Simulation summary

* Pb2O3 (P21/c): PBEsol cell volume per atom 15.4 A^3/atom [experimental value: volume = 15.28 Å³/atom (diffraction)]
* hexagonal RbBeAs (P-6m2): MACE-MPA-0 (machine-learned potential) incompressibility 43 GPa
* 3R-GaSe: rev-vdW-DF2 cell volume per atom 24.9 A^3/atom [experimental value: GaSe (P63/mmc): volume = 24.13 Å³/atom (diffraction)]
* tetragonal ordered In₀.₅Ga₀.₅N (P-4m2), (100) biaxial strain, ε = +2%: optB88-vdW computed Eg 0.17 eV [experimental value: In0.5Ga0.5N (alloy, wurtzite, P63mc): band gap = 1.75 eV (film, 295 K, optical absorption)]
* monoclinic Sn₂Ge₂S₃Se (Cm), (001) biaxial strain, ε = -2%: PET-OMat-S (machine-learned potential) (remark: without LO-TO splitting) highest-frequency Γ mode without LO–TO splitting 231 cm-1
* Sr2AlNbO6 (I4/m): HSE06 (remark: doubtful: it includes the strain energy of another functional's geometry) ΔEf -3.15 eV/atom
* InAl2N3 (P3m1), +2% uniaxial strain along [0001]: DD-PBE0 computed Eg 2.20 eV
* trigonal Fe₃MoAl₂ (P3m1): PBEsol density of states within about 0.4 eV of the Fermi energy 0.778 states/eV per atom, spin polarisation of the electronic states near the Fermi level -5.34 %, Hill shear modulus 70.11 GPa, VRH-averaged elastic modulus E 186.2 GPa, highest zone-center phonon frequency of the computed cell 442.1 cm-1, largest local spin magnetic moment μ_spin 2.108 μ_B
* Pd4Sn (Cmmm): PBEsol θD from elastic constants 263.1 K
* rhombohedral BaHfBi₂ (R-3m), (0001) plane strained biaxially by +2%, remaining dimensions unchanged: PET-OMat-S (machine-learned potential) softest optical mode frequency at q = 0 (negative if unstable) 64.58 cm-1
* tetragonal Ga₂AlP₂As (I-4m2): r2SCAN cell volume per atom 21.1 A^3/atom
* monoclinic Zn₅S₂SeTe₂ (Cm), (001) biaxial strain, ε = -1%: GW (G0W0 from r2SCAN) computed Eg 2.26 eV
* tetragonal Zn₂Cu (P4/nmm), (001) biaxial strain, ε = -1.2%: vdW-DF-cx computed Eg 0.00 eV
* monoclinic Ca₂Ta₂O₇ (C2/m): PBEsol (remark: without LO-TO splitting) highest-frequency Γ mode without LO–TO splitting 892 cm-1
* VZrCrRu (P4mm): LAK (remark: doubtful) net spin moment 0.17 μB/atom
* Sc3AuIn2Al3 (P-62m): PBEsol room-temperature resistivity 40.7 uOhm cm